Formula & Symmetry & Theory & Result & experiment \\
\hline
orthorhombic Rb2AgBr3 & #62 & r2SCAN+rVV10 & electron density-of-states effective mass 0.37 m_0; electron effective mass in the lightest direction 0.31 m_0; heaviest principal electron mass 0.43 m_0; interband spacing to the next-higher band at the electron band edge 0.72 eV; valence-band DOS effective mass 9.02 m_0; mh* along the lightest direction 3.11 m_0 & - \\
trigonal In2O2(CN2) & #164 & r2SCAN & density 5.74 g/cm^3; E_hull (compound itself excluded from the hull) 71 meV/atom; E_coh 4.79 eV/atom & - \\
Li6BAs3 & R-3c & r2SCAN+D4 & absolute VBM offset between spin channels 0.00 eV & - \\
La3PbH & Pm-3m & isotropic Eliashberg theory in PBEsol & isotropic Eliashberg Tc 11.6 K & - \\
orthorhombic Sr2ZnSi3 & #44 & linear response in PBEsol & electron-phonon coupling constant λ 0.47 & - \\
wurtzite Ge0.5Si0.5 & - & r2SCAN+rVV10 & volume per atom 21.1 Å³ per atom & - \\
monoclinic Sr2ZnTeO6 & #12 & HSE06 & volume per atom 12.6 Å³ per atom & - \\
orthorhombic Cd3Te3O8Cl2 & #18 & HSE06 & calculated direct gap Eg^dir 3.53 eV; calculated Eg (with SOC) 3.50 eV & - \\
trigonal NaBaLaCl6 & #143 & r2SCAN+rVV10 & volume per atom 25.6 Å³ per atom & - \\
tetragonal MgAlGe & #129 & r2SCAN & volume per atom 18.7 Å³ per atom & - \\
BiAlWO6 & P3 & r2SCAN & net magnetic moment μ 0.00 μ_B/atom & - \\
YCI & C2/m & PBEsol & volume per atom 24.2 Å³ per atom & volume = 24.03 Å³/atom (diffraction) \\
TlGe3TeI5 & P3m1 & r2SCAN & density 5.36 g/cm^3; E_hull (compound itself excluded from the hull) 77 meV/atom; E_coh 2.49 eV/atom & - \\
orthorhombic strontium azide (Sr(N3)2) & #70 & r2SCAN & optical permittivity ε_opt 2.84; lowest optical phonon frequency ω_opt(Γ) 56 1/cm; maximum phonon frequency ω_max at Γ (with NAC) 2247 1/cm & - \\
cubic indium(I) bromide (InBr) & #225 & HSE06+D3 & calculated bandgap 2.00 eV & InBr (Cmcm): band gap = 2.13 eV (single crystal, 2 K, wavelength-modulated absorption) \\
orthorhombic aluminium oxide (Al2O3) & #36 & HSE06 & calculated bandgap 6.05 eV & Al2O3 (α, R-3c): band gap = 8.7 eV (single crystal) \\
tetragonal Au2Be & #139 & PBEsol & resistivity of a square wire of width 8 nm at 300 K 16.9 micro-ohm cm & - \\
trigonal BaGaSnH & #156 & HSE06 & volume per atom 24.1 Å³ per atom & - \\
rhombohedral La2GeI2 & #166 & r2SCAN & electron density-of-states effective mass 2.53 m_0; electron effective mass in the lightest direction 0.32 m_0; interband spacing to the next-higher band at the electron band edge 1.64 eV; valence-band DOS effective mass 6.48 m_0; mh* along the lightest direction 0.83 m_0; hole effective mass in the heaviest direction 15.17 m_0 & - \\
orthorhombic antimony selenoiodide (SbSeI) & #62 & HSE06 & calculated direct gap Eg^dir 1.98 eV & - \\
tetragonal Ca2YbAl2H2 & #139 & PBE & formation energy from the elements -0.36 eV/atom & - \\
rhombohedral AuGeP & #160 & optB86b-vdW & volume per atom 21.9 Å³ per atom & - \\
cubic Mg2TlGa & #225 & PBEsol & net magnetic moment μ 0.00 μ_B/atom & - \\
tetragonal CdZnSi2As4 & #82 & r2SCAN+rVV10 & lowest optical phonon frequency ω_opt(Γ) 61 1/cm; maximum phonon frequency ω_max at Γ (with NAC) 406 1/cm & - \\